DFT results

formula & symmetry & expt. & theory & remark & theoretical band gap [eV] \\
\hline
monoclinic ZnMoO4 & - & optical gap = 3.17 eV (at an unstated temperature, by optical absorption, on a powder of microcrystals) & DFT-HSE06 & - & 3.6 \\
LiSr3TaO6 & R-3c & - & DFT-HSE06 & - & 5.4 \\
K3PO2S2 & Pnma & - & DFT-HSE06 & - & 4.8 \\
AcCuOS & Cmme & - & DFT-HSE06 & - & 2.5 \\
Cs3BAs2 & C2/c & Cs3BAs2 (monoclinic): band gap = 1.8 eV (single crystal) & DFT-HSE06 & - & 2.3 \\
Co3RhP8 & P1 & - & DFT-HSE06 & - & 0.6 \\
CsCuF4 & I4/mcm & - & DD-r2SCANH with spin-orbit coupling & - & 7.2 \\
BiCdO2I & Cmc21 & BiCdO2I (alloy, I4/mmm): band gap = 2.52 eV (nanostructure, optical absorption edge) & DFT-HSE06 & - & 3.3 \\
orthorhombic perovskite PrInO3 & - & - & DFT-HSE06 & 4f levels left out & 4.2 \\
TiPdP & Pnma & - & DFT-r2SCAN & - & 0.0 \\
RbRhH3 & Pm-3m & - & DFT-r2SCAN & - & 0.0 \\
NpHf4C5 & I4/mmm & - & DFT-r2SCAN & - & 0.0 \\